According to hybrid DFT (HSE06), trigonal Pb3S2Te (space group P-3m1, no. 164) has a calculated minimum direct band gap of 0.780 eV.
According to WC, rock salt RbF (+2% strain along [110], no Poisson relaxation) has a calculated minimum direct band gap of 5.703 eV. In experiments on unstrained RbF (Fm-3m), the band gap is 10.4 eV.
According to PBE0, orthorhombic ordered Mo0.25W0.75Te2 (space group Imm2, no. 44) ((010) plane strained biaxially by +2%) has a calculated minimum direct band gap of 1.810 eV.
According to DFT (LDA), CuN3 (space group I41/amd) has a calculated minimum direct band gap of 0.889 eV. Experiment gives CuN3 (I41/a) a band gap of 4.17 eV.
At the CAM-B3LYP level, Cd4Hg2SeSTe4 (space group C222) (+0.5% biaxial strain in the (001) plane) shows a calculated minimum direct band gap of 3.120 eV.
According to PBEsol+D3(BJ), Na2ZnBr4 (space group Cmmm) (-1% biaxial strain in the (001) plane) has a calculated minimum direct band gap of 3.194 eV.
According to hybrid DFT (HSE06), K3Zn2F7 (space group I4/mmm) has a calculated minimum direct band gap of 7.806 eV and a median photon energy of the optical transitions of 17.81 eV.
According to GFN1-xTB (tight binding), monoclinic Si2GeC3 (space group Cm, no. 8) has a calculated minimum direct band gap of 2.527 eV.
At the hybrid DFT (HSE06) level, CuAg5As2S8 (space group C2) shows a calculated minimum direct band gap of 1.622 eV.
At the LAK level, tetragonal K2CaH4 (space group I4/mmm, no. 139) shows a calculated minimum direct band gap of 4.068 eV.
According to r2SCAN+D3(BJ), C26H20N2O4Se4 (space group C2/c) has a calculated minimum direct band gap of 1.297 eV.
At the DD-r2SCANH level, trigonal BaHfNb2O8 (space group P-3m1, no. 164) shows a calculated minimum direct band gap of 7.297 eV.
At the GW (G0W0 from HSE06) level, Na2MgSnCl6 (space group R3) shows a calculated minimum direct band gap of 5.978 eV.
According to hybrid DFT (HSE06), Na5PO4Te (space group P4/nmm) (on the lattice of Ag5PO4Te) has a calculated minimum direct band gap of 4.301 eV.
At the PBE0 level, Ba4Bi2S (space group I4/mmm) (at 1.5 GPa) shows a calculated minimum direct band gap of 1.617 eV.
At the hybrid DFT (HSE06) level, monoclinic SbGa3Se4Te2 (space group Cm, no. 8) shows a calculated minimum direct band gap of 1.829 eV.
At the DFT (LDA) level, chalcopyrite AgAlS2 (space group I-42d) shows a calculated minimum direct band gap of 1.795 eV. Experimentally, AgAlS2 (I-42d) has a band gap of 3.13 eV (single crystal, room-temperature gap).
At the HSE06+D3(BJ) level, C9H4Cl3IO (space group P-1) (at 1.5 GPa) shows a calculated minimum direct band gap of 4.331 eV and a hole effective mass (harmonic mean over directions) of 2.181 m_e.
According to optB88-vdW+U, HfNI (space group P4/nmm) has a calculated minimum direct band gap of 2.251 eV.
According to mTASK, rock salt YN (space group Fm-3m, no. 225) (+1.12% shear, axes [001] and [110]) has a calculated minimum direct band gap of 1.642 eV. When unstrained YN (Fm-3m) is measured, the smallest direct gap is 1.45 eV (powder, optical absorption edge).
At the hybrid DFT (HSE06) level, tetragonal AgCuHgSnTe4 (space group I-4, no. 82) (+1.5% [100] uniaxial strain) shows a calculated minimum direct band gap of 0.226 eV.
At the hybrid DFT (HSE06) level, monoclinic In2Al4AsPSb4 (space group Cm, no. 8) shows a calculated minimum direct band gap of 0.344 eV.
At the DD-RSH-CAM level, Nb2O5 (space group P-1) (at 16 GPa) shows a calculated minimum direct band gap of 4.288 eV. Measurements on Nb2O5 (orthorhombic T-phase, Pbam) at ambient pressure find a band gap of 3.42 eV (powder, UV-vis spectroscopy).
According to hybrid DFT (HSE06), tetragonal Li3SbO4 (space group I4/mmm, no. 139) has a calculated minimum direct band gap of 3.935 eV.